First-principles data

| formula | symmetry | case | functional | result | experiment |
|---|---|---|---|---|---|
| Pd2P2O7 | C2/c | - | hybrid DFT (HSE06) | calculated min. direct gap 2.96 eV; calculated band gap with SOC 2.85 eV | - |
| W4MoReO16F2 | C2/m | - | r²SCAN, from the optical spectrum | ħω_p (Drude) 3.54 eV | - |
| WHfRbCsB₂O₉ | P2₁ | - | DFT (r2SCAN) | total (electronic + ionic) dielectric constant 8.0 | - |
| CoSbTe | Pca2₁ | - | DFT (r2SCAN) | formation energy -0.14 eV atom⁻¹ | - |
| Cs₃Rb₅S₄H₄I₄ | R3m | - | G₀W₀@r²SCAN | calculated direct–fundamental quasiparticle gap difference (G₀W₀, electron–hole interaction neglected) 0.00 eV | - |
| MoNb₅B₁₂ | P6/mmm | - | DFT (r2SCAN) | mean atomic volume 9.2 A^3/atom | - |
| Mn₂Pa | Fd3̄m | - | DFT (r2SCAN) | intermediate-to-maximum principal plasma frequency ratio 1; flat-surface solar absorptance 34 %; visible light transmittance of a film 10 nm thick 14 %; −ε′/ε″ (633 nm) 0.24; reflectance at 633 nm 67 %; polarised reflectance contrast ΔR at 633 nm 0 points | - |
| DyHfN2I | P3m1 | - | a fit to the RPA's screening (on r²SCAN's bands) | reciprocal screening length 1.34 Å⁻¹ | - |
| Be₂NiFe | P4/mmm | - | DFT (r2SCAN) | G 104 GPa; E 259 GPa | - |
| ZnSnB₂O₆ (0001) surface | R3̄ | - | DFT (r2SCAN) | valence band maximum below the vacuum level 6.46 eV | - |
| FeScB₂O₆ | R3̄ | - | r²SCAN+U | formation energy -2.77 eV atom⁻¹ | - |
| TaAcO₄ | P2₁/c | - | DFT (r2SCAN) | mass per unit volume 9.34 g cm⁻³; E_hull (compound itself excluded from the hull) 33 meV/atom; atomization energy per atom 7.31 eV atom⁻¹ | - |
| ZrLu₂O₅ | Cmc2₁ | - | r²SCAN0 | mean atomic volume 14.8 A^3/atom | - |
| tetragonal zirconium oxysulfide | P4/nmm | - | hybrid DFT (HSE06) | net magnetization 0.00 Bohr magnetons per atom | - |
| alpha-copper molybdate | - | temperature: 300 | hybrid DFT (HSE06) | four-phonon scattering fraction for heat-carrying phonons at 300 K (BTE, HSE06) 30.7 %; phonon mean-free-path at a normalised accumulated thermal conductivity of 0.5 at 300 K (Peierls–Boltzmann equation, HSE06) 9.8 nm | - |
| ReCaB₄ | Pbam | gap: own | r²SCAN, with independent particles | film thickness required to reach an optical density of 3 at 193 nm 56 nm; film n at 193 nm 2.01; 193 nm k value of the film 1.88 | - |
| HgSb₂ | Pna2₁ | - | hybrid DFT (HSE06) | calculated min. direct gap 0.57 eV | - |
| Mo₃TiCs₂O₁₂ (110) surface | P1 | - | DFT (r2SCAN) | E_surf 0.13 J m⁻² | - |
| TiCuGdLaO₆ | Pc | - | r²SCAN+U, with HSE06's ε∞ | total (electronic + ionic) dielectric constant 44.5 | - |
| In2Al3Sb5 | I-4m2 | - | r²SCAN+rVV10 | B_0 53 GPa | - |
| ScAsSe3 | P63/m | - | r²SCAN+rVV10 | formation energy -1.02 eV atom⁻¹ | - |
| CdTe₂ (101) surface | Pnnm | - | r²SCAN+rVV10 | E_surf 0.32 J m⁻² | - |
| Ni₂K₃SbO₆ | P6₃/mcm | - | r²SCAN+U | G 63 GPa; E 159 GPa | - |
| SrNi2Si | R-3m | - | DFT (r2SCAN) | G 38 GPa; E 100 GPa | - |
| HfNb2S9 | P21/m | - | vdW-DF-cx | formation energy -1.02 eV atom⁻¹ | - |
| Ti₂HfBiO₈ | P4̄2m | - | hybrid DFT (HSE06) | calculated min. direct gap 1.41 eV | - |
| W₃Nb (100) surface | Pm3̄n | - | DFT (r2SCAN) | E_surf 3.08 J m⁻² | - |
| iron vanadate | P1̄ | - | r²SCAN+U | mean atomic volume 10.0 A^3/atom | FeVO4 (Cmcm): volume 11.86 Å³/atom (diffraction) |
| silicon carbide (410) surface | Pbca | - | DFT (r2SCAN) | valence band maximum below the vacuum level 5.62 eV | SiC (phase not stated): ionisation energy 6.5 eV (approximate value) |
| Y₂Sr₉O₁₂ | P3̄m1 | - | hybrid DFT (HSE06) | calculated electronic band gap 4.68 eV | - |
| Ni₂LiSi | Fm3̄m | - | DFT (r2SCAN) | electrical resistivity at 300 K 6.4 uOhm cm | - |
| Cd2In6Sn2AsP9 | P1 | - | r²SCAN+rVV10 | highest principal lattice thermal conductivity (LTC) at 300 K from an r2SCAN phonon BTE calculation 20.95 W m-1 K-1 | - |